With DFT (r2SCAN), we obtain for Cr1 Cu1 Te4 (No. 10) (biaxially strained by +3% in the (100) plane, cell otherwise fixed) a net magnetization of 0.50 μB per atom.
Calculations on Co4 Cu1 Zr5 (No. 123) with DFT (r2SCAN) yield a lowest zone-center optical phonon frequency (negative if imaginary) of 36.98 1/cm.
With GLLB-SC, we obtain for MgSbAs (I212121) a calculated electronic band gap of 1.49 eV.
With hybrid DFT (HSE06), we obtain for C3 Si2 (No. 12) a calculated electronic band gap of 1.69 eV.
Calculations on I6 K3 Rb1 Tl2 (No. 5) with SOGGA yield a volume of 42.8 A^3/atom.
With PET-OMat-S+D3(BJ) (machine-learned potential), we obtain for Y2H2SeS3 (Pm) (+1.5% uniaxial strain along [010]) a volume of 21.6 A^3/atom.
With hybrid DFT (HSE06), we obtain for B2 Lu1 O6 Sc1 (No. 148) (+1% strain along [0001], no Poisson relaxation) (remark: without LO-TO splitting) a highest Γ-point phonon frequency of 1261 1/cm.
Calculations on InAl4SbAs4 (Imm2) (+1% biaxial strain in the (001) plane) with DFT-PBEsol yield a strain-induced change in total energy of 1.428 meV atom⁻¹ and a mean in-plane stress (negative in compression) of 0.904 GPa.
With hybrid DFT (HSE06), we obtain for Al1 Au1 Ta2 (No. 139) a K_0 of 190 GPa.
With CHGNet 0.3.0 (machine-learned potential), we obtain for bct Si (I4/mmm) (-0.75% uniaxial strain along [001]) a volume of 21.5 A^3/atom. Measurements on unstrained Si (Fd-3m) find a volume of 20.02 Å³/atom (300 K, diffraction).
With DFT-PBEsol, we obtain for SnSeS (I212121) an ε_s of 12.2.
With DFT-PBEsol, we obtain for Ca1 F2 (No. 225) ([001]–[110] shear strain: +3.38%) (remark: without LO-TO splitting) a highest Γ-point phonon frequency of 322 1/cm. As measured, unstrained Ca1 F2 (fluorite, Fm-3m) has a highest zone-centre phonon of 320 cm⁻¹ (Raman spectroscopy).
With LC-ωPBE, we obtain for Ga1 In1 O4 Zn1 (No. 160) (-1.5% [11-20] uniaxial strain) a calculated electronic band gap of 8.45 eV. As measured, unstrained Ga1 In1 O4 Zn1 (R-3m) has a band gap of 3.27 eV (powder, optical gap).
With DFT (r2SCAN), we obtain for Al3P2As (P3m1) (+1.5% uniaxial strain along [1-100]) a lowest zone-center optical phonon frequency (negative if imaginary) of 83.57 1/cm, a directionally averaged lattice thermal conductivity κ_L at room temperature of 57.19 W/m-K, a κ_lat ⊥ c at room temperature of 66.19 W/m-K, a κ_L along the c axis at room temperature of 39.20 W/m-K and an average lattice thermal conductivity of the isotopically pure crystal at room temperature of 57.19 W/m-K.
With SevenNet-0 (machine-learned potential), we obtain for Mg2LaTaO6 (R-3) a lowest zone-center optical phonon frequency (negative if imaginary) of 89.08 1/cm.
With DFT (LDA), we obtain for Cd2 Hg2 Mg1 S5 (No. 160) a formation energy of -0.66 eV atom⁻¹.
With Stillinger-Weber (force field), we obtain for Cd4Zn3S6Se (R3m) (+1% biaxial strain in the (0001) plane, other dimensions held) (remark: without LO-TO splitting) a highest Γ-point phonon frequency of 437 1/cm.
Calculations on beta-BaZrP2O8 with r2SCANh+SOC yield a volume of 15.1 A^3/atom.
With SevenNet-l3i5 (machine-learned potential), we obtain for Ag1 F1 O4 S1 Zn1 (No. 15) a K_0 of 62 GPa.
With hybrid DFT (HSE06), we obtain for Al6 Ga2 Ru1 (No. 189) (remark: without LO-TO splitting) a highest Γ-point phonon frequency of 337 1/cm.
Calculations on Hf1 Li2 Zr1 (No. 99) with hybrid DFT (HSE06) yield a lowest zone-center optical phonon frequency (negative if imaginary) of 144.1 1/cm.
Calculations on C2 S2 Sc1 Y3 (No. 156) with optB88-vdW yield a formation energy of -1.50 eV atom⁻¹.
With EV93, we obtain for Na2Fe2OTe2 (I4/mmm) (on the lattice of Na2Fe2OSe2) a DOS within ~0.2 eV of E_F of 0.523 states/eV per atom, a DOS spin polarization near E_F of -0.56 % and a largest atomic spin magnetic moment of 3.297 μ_B.
With MACE-MPA-0 (machine-learned potential), we obtain for HfTi3C2As2 (P3m1) a formation energy of -0.91 eV atom⁻¹.
With DFT-PBEsol, we obtain for Ag4 Cs1 K1 Rb2 Se4 (No. 12) a lowest zone-center optical phonon frequency (negative if imaginary) of 37.38 1/cm.
With DFT (r2SCAN), we obtain for Al2 B1 In1 N4 (No. 111) (biaxially strained by +3% in the (001) plane, cell otherwise fixed) an avg. NN distance r_NN of 1.816 Å, a distance from boron to the closest atom in its first coordination shell of 1.700 Å and a longest B bond length in the first coordination shell of 1.700 Å.
Calculations on zincblende BP (-2% [110] uniaxial strain) with hybrid DFT (HSE06) yield a calculated smallest direct gap of 4.042 eV, a strain-induced change in total energy of 6.234 meV atom⁻¹ and a uniaxial stress (tension positive) of -8.614 GPa. Experimentally, BP (F-43m) has a smallest direct gap of 4.25 eV (film, photo- and electroreflectance).
With hybrid DFT (HSE06), we obtain for Ba4 In1 Sb4 Tl3 (No. 8) (remark: doubtful: it includes the strain energy of another functional's geometry) a formation energy of -0.79 eV atom⁻¹.
With LDA+SOC, we obtain for rock-salt HfC (Fm-3m) (+3% biaxial strain in the (111) plane) a DOS within ~0.2 eV of E_F of 0.152 states/eV per atom and an average Fermi velocity of 5.384 10⁵ m/s.
Calculations on Li1 Rb1 Se2 Zn1 (No. 119) with DFT (r2SCAN) yield a density of 4.300 g/cm³, an avg. NN distance r_NN of 2.738 Å, a unit cell dimension a of 4.149 Å, a c lattice constant of 14.17 Å and an average nearest-neighbor distance at the 4-coordinate Se site of 2.519 Å.
With vdW-DF3-opt2, we obtain for InAl4P5 (R3m) (+1% biaxial strain in the (0001) plane, other dimensions held) a calculated smallest direct gap of 1.873 eV.
Calculations on C2 N3 Ru2 W3 (No. 187) with r2SCAN+SOC yield a net magnetization of 0.19 μB per atom.